ZrSiC₂ (space group #160) (constrained to the TiSiC₂ lattice) was studied in DFT-PBEsol, where its calculated energy gap equals 0.89 eV.
ScAlN2 (space group R-3m) (+1.6% biaxial strain in the (0001) plane) was studied in DFT-PBEsol, where its relative change in the (0001) interplanar spacing equals -0.595 %.
Within vdW-DF-C09, TiCd (space group #129) (+1% (001) biaxial strain) is found to have a DOS near E_F (about ±0.2 eV) of 0.647 states/eV per atom, a mean magnitude of the group velocity on the Fermi surface of 3.401 10⁵ m/s and an average in-plane stress (tensile positive) of 1.520 GPa.
Experimentally, unstrained ScAl3 (Cu3Au type, Pm-3m) has a = 4.1 Å. Experimentally, unstrained ScAl3 (Pm-3m) has a density of 3.032 g/cm³ (X-ray density). L12 ScAl₃ (space group #221) (+2.4% (111) biaxial strain) was studied in DFT-PBEsol, where its a equals 4.123 Å, its density equals 2.984 g cm⁻³, its mean nearest-neighbour (NN) spacing equals 2.883 Å, its minimum first-shell coordination distance d_min of Sc equals 2.883 Å, its longest center-to-vertex distance in the Sc coordination polyhedron equals 2.948 Å and its relative change in the (111) interplanar spacing equals -1.042 %.
Within rVV10, face-centered cubic Re (remark: doubtful) is found to have a second-order elastic constant C44 of 215.1 GPa.
Mg₃ZnO₄ (space group #123) (-2.4% (001) biaxial strain) was studied in DFT-PBEsol, where its VRH shear modulus G equals 118.8 GPa, its E_Hill equals 293.6 GPa, its second-order elastic constant C11 equals 393.1 GPa, its second-order elastic constant C12 equals 109.8 GPa and its second-order elastic constant C13 equals 110.1 GPa.
β1-Cu3Al (space group Fm-3m) (+0.8% biaxial strain in the (001) plane) was studied in EAM (force field), where its lowest optical-branch frequency at the BZ center (negative for an imaginary mode) equals 212.5 1/cm.
As measured, unstrained CdTe (F-43m) has a volume of 34.01 Å³/atom (diffraction). zinc-blende CdTe (space group F-43m) (+3% biaxial strain in the (001) plane) was studied in SCAN, where its volume equals 35.0 A^3/atom.
Within DFT-PBEsol, LaCo₂B₂ (space group #139) (+1% uniaxial deformation along [001]) (remark: without LO-TO splitting) is found to have a highest phonon wavenumber at q = 0 (without LO–TO splitting) of 613 1/cm.
Within DFT-PBEsol, YAlN₂ (space group #156) is found to have an a of 3.460 Å, a cell parameter along the c axis of 5.439 Å, a density of 4.239 g cm⁻³, a mean nearest-neighbour (NN) spacing of 1.978 Å, a minimum first-shell coordination distance d_min of Y of 2.140 Å and a longest center-to-vertex distance in the Y coordination polyhedron of 2.328 Å.
tetragonal BaWO₄ was studied in PET-OMAD-S (machine-learned potential), where its VRH shear modulus G equals 24.50 GPa, its E_Hill equals 64.72 GPa, its second-order elastic constant C11 equals 93.77 GPa, its second-order elastic constant C12 equals 56.45 GPa, its second-order elastic constant C13 equals 41.57 GPa and its second-order elastic constant C33 equals 81.01 GPa.
Within PBE+D4, NaLiCl2 (space group P4/mmm) is found to have an enthalpy of mixing ΔH_mix from the Fm-3m end members LiCl and NaCl of 41.52 meV atom⁻¹.